First-principles data

compound, space group, system, method, remark, result, expt.
IrAgCu2, No. 10, -, PBEsol+SOC, -, DOS within ~0.2 eV of EF 0.642 states/eV per atom, -
Ni4Pt5Cu, P4/mmm, -, r2SCAN, -, DOS within ~0.2 eV of EF 0.908 states/eV per atom; spin polarization ratio near the Fermi energy -59.08 %; largest local spin magnetic moment μ_spin 1.013 μ_B, -
BaNiCu2, No. 160, -2% biaxial strain parallel to (0001), PBEsol, -, DOS within ~0.2 eV of EF 0.569 states/eV per atom; mean Fermi speed 4.680 10⁵ m/s; strain energy 10.01 meV per atom; average of the two in-plane principal stresses (tension taken as positive) -4.068 GPa, -
Sr2Ni6Sn, No. 12, -1% strain applied along the [100] axis, r2SCAN+SOC, -, DOS within ~0.2 eV of EF 0.840 states/eV per atom, -
MoB, No. 141, -, r2SCAN+D3(BJ), -, DOS within ~0.2 eV of EF 0.307 states/eV per atom, -
Y5CSe4, I4/m, -, HSE06, -, DOS within ~0.2 eV of EF 0.393 states/eV per atom, -
MoPt2, No. 71, +2% biaxial strain parallel to (010), r2SCAN+SOC, -, DOS within ~0.2 eV of EF 0.601 states/eV per atom; mean Fermi speed 4.965 10⁵ m/s, -
EuSi2, No. 141, -, PBEsol+U, -, DOS within ~0.2 eV of EF 0.299 states/eV per atom; spin polarization ratio near the Fermi energy 6.07 %; largest local spin magnetic moment μ_spin 6.666 μ_B, -
TiSTe, R-3m, -, OFR2, -, DOS within ~0.2 eV of EF 0.427 states/eV per atom, -
CSi4, No. 44, -, r2SCAN, "doubtful: the k-mesh, or the interpolation on it, may be too coarse", DOS within ~0.2 eV of EF 0.041 states/eV per atom, -
CdGeP2, P-4m2, on the lattice of CdSnP2, r2SCAN, -, DOS within ~0.2 eV of EF 0.102 states/eV per atom, -
Fe2Al3, No. 164, -, PBEsol+SOC, not the ground state, DOS within ~0.2 eV of EF 0.899 states/eV per atom; largest local spin magnetic moment μ_spin 1.681 μ_B; maximum absolute m_orb over all atomic sites 0.073 μ_B, -
C40 TiSi2, -, -, WC, -, DOS within ~0.2 eV of EF 0.399 states/eV per atom, -
Si4GeSn3, P3m1, +1.6% biaxial strain in the (0001) plane, WC, -, DOS within ~0.2 eV of EF 0.036 states/eV per atom, -
La2Sb, No. 139, -, PBEsol+SOC, -, DOS within ~0.2 eV of EF 1.405 states/eV per atom, -
Ru7Ni, No. 225, -, HSE06, doubtful, DOS within ~0.2 eV of EF 0.574 states/eV per atom, -
SrMnO3, R-3c, -, LDA+U+SOC, not the ground state, DOS within ~0.2 eV of EF 0.243 states/eV per atom; largest local spin magnetic moment μ_spin 2.905 μ_B; maximum absolute m_orb over all atomic sites 0.030 μ_B, "SrMnO3 (Pm-3m): ordered moment = 2.6 μB (for Mn, 77 K, neutron diffraction)"
MnPd, No. 123, "(001) in-plane biaxial strain of +3%, no out-of-plane cell relaxation", LDA, not the ground state, DOS within ~0.2 eV of EF 0.640 states/eV per atom; mean Fermi speed 4.655 10⁵ m/s; spin polarization ratio near the Fermi energy -52.04 %; largest local spin magnetic moment μ_spin 3.724 μ_B; strain energy 26.19 meV per atom; average of the two in-plane principal stresses (tension taken as positive) 9.280 GPa, "unstrained MnPd (CuAuI type, P4/mmm): ordered moment = 4.4 μB (for Mn, 298 K, neutron diffraction)"
ZrPdAgTl, No. 216, -, PBEsol, -, DOS within ~0.2 eV of EF 0.381 states/eV per atom; mean Fermi speed 5.183 10⁵ m/s, -
Fe5Cd, Cmmm, -, HSE06, -, DOS within ~0.2 eV of EF 0.378 states/eV per atom; spin polarization ratio near the Fermi energy -37.83 %; largest local spin magnetic moment μ_spin 3.274 μ_B, -
Fe4PtPdNi2, Cmmm, at 5 GPa, r2SCAN+rVV10, -, DOS within ~0.2 eV of EF 0.595 states/eV per atom; spin polarization ratio near the Fermi energy -52.97 %; largest local spin magnetic moment μ_spin 3.071 μ_B; orbital magnetic moment μL of the most magnetic species 0.051 μ_B, -
Au2Te2Se, No. 12, -, BEEF-vdW, "doubtful: the cells may differ in a second way, such as a distortion that only some of them made, so their differences needn't come from the stated change", DOS within ~0.2 eV of EF 0.514 states/eV per atom, -
TaMoSi3C5, No. 160, -, SCAN+rVV10, -, DOS within ~0.2 eV of EF 0.348 states/eV per atom, -
PdSi, No. 12, -, HSE06, -, DOS within ~0.2 eV of EF 0.211 states/eV per atom, -